| Compound | Space group | lab value | Theory | Bulk modulus B [GPa] |
|---|---|---|---|---|
| Li3Mn3O10Ti2 | C2/m | - | r²SCAN+U | 84 |
| C16MoTa8Zr7 | P-1 | - | r2SCAN | 286 |
| RbSe3TlZr | P21/m | - | r²SCAN+rVV10 | 28 |
| Se7Sn5 | C2/m | - | PBEsol | 39 |
| CdI2-type Te2Ti | - | bulk modulus = 28.6 GPa (1T, CdI2-type trigonal, powder, high-pressure synchrotron XRD) | r²SCAN+D4 | 27 |
| N4Sc5 | C2/m | - | r2SCAN | 170 |
| Sc2Mg2Hf | P63/mmc | - | r2SCAN | 56 |
| Al8B16Bi7MoO48 | C2 | - | r2SCAN | 31 |
| AcCaHg2 | Fm-3m | - | r2SCAN | 47 |
| LiNaTe | P4/nmm | - | r²SCAN+rVV10 | 26 |
| BaSe4Tm2 | Pnma | - | r²SCAN+rVV10 | 60 |
| alpha-ThSi2-type LaSi2 | - | - | PBEsol | 86 |
| Nb2MoO6 | P42/mnm | - | r²SCAN+rVV10 | 237 |
| Pt5Ge | Cmmm | - | r2SCAN | 239 |
| Ag2Au2In | C2/c | - | r2SCAN | 109 |
| HfNb2Mo | F-43m | - | r2SCAN | 172 |